DFT results

Crystal & Symmetry & System & Theory & Remark & Incompressibility [GPa] & observed \\
\hline
Na2Nb2Se3O & P3m1 & - & GGA-PBEsol & - & 79 & - \\
Fe14AlSi & Cmmm & - & GGA-PBEsol & - & 190 & - \\
Sc$_{5}$OsPd$_{4}$ & P4/mmm, tetragonal & - & GGA-PBEsol & - & 134 & - \\
PbZrO3 & R-3 & - & HSE & doubtful: it relaxed to a cell whose proportions differ from the given one's by over 8% & 26 & PbZrO3 (orthorhombic perovskite, Pbam): bulk modulus = 154 GPa \\
LuAgO2 & P63/mmc & - & BEEF-vdW & - & 104 & - \\
RuNi3 & Pm-3m & on the lattice of RuPd3 & GGA-PBEsol & - & 56 & - \\
Pb7Sn2 & P-31m & - & MACE-MPA-0 (machine-learned potential) & - & 42 & - \\
RhGa$_{2}$O$_{6}$ & Pnnm, orthorhombic & - & PET-OMat-S (machine-learned potential) & - & 116 & - \\
K$_{5}$AuAs$_{2}$ & R$\bar{3}$m, rhombohedral & - & GGA-PBEsol & - & 20 & - \\
WMoCo$_{2}$ & P4/mmm, tetragonal & - & GGA-PBEsol & - & 295 & - \\
Hf2Pt3 & Cmcm & - & PET-MAD-S 1.6 (machine-learned potential) & - & 155 & - \\
LaNiO$_{6}$Cl & P312, trigonal & - & r²SCAN & not the ground state & 147 & - \\
MgAlGaHfO$_{6}$ & R3, rhombohedral & - & GGA-PBEsol & - & 188 & - \\
Ag$_{8}$Ga & I4/mmm, tetragonal & - & GFN1-xTB (tight binding) & - & 98 & - \\
InAlNSb & P2$_{1}$/m, monoclinic & - & GGA-PBEsol & - & 53 & - \\
Hg4Se3S & P-43m & - & SevenNet-0 (machine-learned potential) & - & 43 & - \\
Rb$_{2}$LaBiS$_{4}$ & P2/m, monoclinic & at 1 GPa & PET-OMat-S (machine-learned potential) & - & 42 & - \\
MgZnLa$_{2}$Ge$_{2}$ & Immm, orthorhombic & on the lattice of MgZnLa2Sn2 & GGA-PBEsol & - & 35 & - \\
Cu$_{2}$VGaO$_{4}$ & P$\bar{6}$m2, hexagonal & - & MACE-MPA-0 (machine-learned potential) & - & 136 & - \\
CsCl-type ThBi & - & - & HSE & - & 81 & - \\
trisodium phosphide (Na$_{3}$P) & Pm$\bar{3}$m, cubic & - & HSE & - & 14 & Na3P (hexagonal Na3As-type, P63/mmc): bulk modulus = 26.5 GPa (powder, 300 K, XRD pressure-volume data) \\
K$_{2}$GeBr$_{6}$ & I4/m, tetragonal & - & r²SCAN & - & 14 & - \\
9R-zinc monosulfide & R3m, rhombohedral & - & r²SCAN & - & 78 & ZnS (phase not stated): bulk modulus = 77.6 GPa \\
TaRuCoAl9 & R3 & - & PET-OMat-S (machine-learned potential) & - & 118 & - \\
Co2IrAl4 & R-3m & on the lattice of Co2NiAl4 & MACE-MPA-0 (machine-learned potential) & - & 216 & - \\
TaNbN & P4/nmm, tetragonal & - & r²SCAN & - & 269 & - \\
MgSnCl$_{6}$ & R$\bar{3}$, rhombohedral & - & PBEsol+D3 & - & 38 & - \\
AlTeF & P$\bar{1}$, triclinic & - & rev-vdW-DF2 & - & 22 & - \\
Mn$_{5}$Co$_{3}$PtNi & P4mm, tetragonal & - & MACE-MPA-0 (machine-learned potential) & - & 174 & - \\
Ta$_{4}$VW & Pmma, orthorhombic & - & PET-OMat-S (machine-learned potential) & - & 195 & - \\
Co$_{2}$MgSi & Fm$\bar{3}$m, cubic & - & HSE & - & 191 & - \\
elemental tantalum (Ta) & Fd$\bar{3}$m, cubic & - & SevenNet-l3i5 (machine-learned potential) & - & 213 & Ta (Im-3m): bulk modulus = 196.1 GPa (300 K, Rydberg-Vinet fit, updated ruby pressure scale, diamond anvil cell XRD) \\